Computed values

[DFT-r2SCAN] In2Al3P4As in Imm2: static dielectric constant κ = 11
[DFT-HSE06] TaNbNi in Ima2: near-Fermi-level density of states (DOS, window half-width ≈ 0.2 eV) = 0.786 states/eV per atom
[DFT-PBEsol] Ag3In2Ge in P6/mmm: cell volume per atom = 22 Å^3/atom
[DFT-PBEsol] Al4N3P in P3m1, P = 9 GPa: near-Fermi-level density of states (DOS, window half-width ≈ 0.2 eV) = 0.108 states/eV per atom
[DFT-r2SCAN] NaGaGe in P6_3/mmc: calculated band gap = 0.5 eV
[HSEsol] Y3ScO in Pm-3m: calculated band gap = 0.0 eV
[DFT-r2SCAN] Ni2CuAl3 in Cmmm: largest Al–ligand distance in the first coordination shell = 2.915 Å
[DFT-PBEsol] MnFeAl4 in P4/mmm: near-Fermi-level density of states (DOS, window half-width ≈ 0.4 eV) = 0.519 states/eV per atom, spin polarization near the Fermi level = -44.95 %, largest single-site spin moment (m_max) = 1.082 μB
[WC] CuPtAgAl in F-43m: cell volume per atom = 15 Å^3/atom
[DFT-r2SCAN] Ba2CdB2O6 in C2/m, uniaxially strained by +3% along [010], zero transverse strain (remark: without LO-TO splitting): highest Γ-point phonon frequency = 1212 1/cm
[r2SCAN+D3(BJ)] Cs2TeO4 in I4/mmm: cell volume per atom = 18 Å^3/atom
[MACE-MPA-0 (machine-learned potential)] ordered Sr2Sb0.25As0.75 in Amm2: polycrystalline transverse sound velocity = 2.082 km/s, elastic-constant Debye temperature TD = 211.1 K
[HISS] PtCd3 in Pmmm: calculated band gap = 0.0 eV
[DFT-r2SCAN] SrLiO2 in P4/mmm: near-Fermi-level density of states (DOS, window half-width ≈ 0.2 eV) = 0.849 states/eV per atom, average electron speed at the Fermi level = 2.385 10⁵ m/s, unscreened plasma energy averaged over polarisation directions = 3.657 eV, basal-plane Drude plasma energy ħω_p = 4.454 eV, (ρλ)_avg over directions = 10.82 10⁻¹⁶ Ω m², in-plane ρλ product = 7.410 10⁻¹⁶ Ω m²
[DFT-HSE06] pyrite-type magnesium peroxide, [001] axis strained uniaxially by -3%: calculated band gap = 6.5 eV; vs measured: MgO2 (Pa-3): optical gap 4.41 eV (nanostructure, UV-Vis absorption)
[DFT-PBEsol] BaAuIn3 in I4mm, (110)-plane biaxial strain: -2%: near-Fermi-level density of states (DOS, window half-width ≈ 0.2 eV) = 0.401 states/eV per atom, strain-induced change in total energy = 6.077 meV per atom, average in-plane stress (tensile positive) = -1.843 GPa
[GFN1-xTB (tight binding)] Cu2CaCl4 in P-42m: elastic stiffness constant C11 = 21.06 GPa, elastic stiffness constant C12 = 20.05 GPa, elastic stiffness constant C13 = 19.56 GPa, elastic stiffness constant C33 = 37.20 GPa, elastic stiffness constant C44 = -3.14 GPa
[PET-OMat-S (machine-learned potential)] PdPt2Sb2 in R-3m, [1-100] axis strained uniaxially by -1%: strain-induced change in total energy = 0.270 meV per atom, uniaxial normal stress (compression negative) = -0.460 GPa
[DFT-HSE06] AuPt2Sn in P4/mmm: min. optical phonon freq. at Γ (imag. as negative) = 64.70 1/cm
[PET-OMAD-S (machine-learned potential)] pyrite-type PtBi2 in Pa-3: G_Hill = 27.36 GPa, E_VRH = 74.36 GPa, elastic stiffness constant C11 = 125.4 GPa, elastic stiffness constant C12 = 69.11 GPa, elastic stiffness constant C44 = 26.84 GPa, Poisson's ratio from the Hill-averaged bulk and shear moduli = 0.359
[DD-r2SCANH] Cs2TeN2 in R-3m: calculated Eg^dir = 2.939 eV
[DFT-HSE06] ordered Ge0.75Si0.25 in P-4m2, P = 2 GPa: calculated band gap = 1.0 eV
[DFT (LDA)] Ba2Ag2S2Se in C2/m, +3% biaxial strain in the (001) plane: strain-induced change in total energy = 15.20 meV per atom, average in-plane stress (tensile positive) = 2.923 GPa
[MACE-MPA-0 (machine-learned potential)] Rh2ZnSi in P4/mmm: B0 = 190 GPa
[DFT-r2SCAN] Li2PbI4 in C2/m (remark: without LO-TO splitting): highest Γ-point phonon frequency = 305 1/cm
[mBEEF] CaPt6B2 in P6/mmm: near-Fermi-level density of states (DOS, window half-width ≈ 0.2 eV) = 0.279 states/eV per atom
[DFT-PBEsol] Mg6HgS6Se in R3m: elastic stiffness constant C13 = 38.94 GPa, elastic stiffness constant C33 = 90.25 GPa, elastic stiffness constant C44 = 15.08 GPa, Poisson's ratio from the Hill-averaged bulk and shear moduli = 0.362, longitudinal wave speed cL in a polycrystal = 5.035 km/s, polycrystalline transverse sound velocity = 2.343 km/s
[SevenNet-l3i5 (machine-learned potential)] In2Al in I4/mcm (remark: doubtful: it relaxed to a cell whose proportions differ from the given one's by over 8%): min. optical phonon freq. at Γ (imag. as negative) = 42.96 1/cm
[DFT-PBEsol] Ni2AuZn in Cmmm: polycrystalline transverse sound velocity = 2.180 km/s, elastic-constant Debye temperature TD = 312.9 K
[DFT-PBEsol] Co4CuAgAl4 in Pm: formation energy = -0.1 eV atom⁻¹
[rVV10] In4TeSeS2 in R3m: cell volume per atom = 30 Å^3/atom
[DFT-r2SCAN] VNi5 in C2/m, +0.5% uniaxial strain along [001]: largest Ni–ligand distance in the first coordination shell = 2.504 Å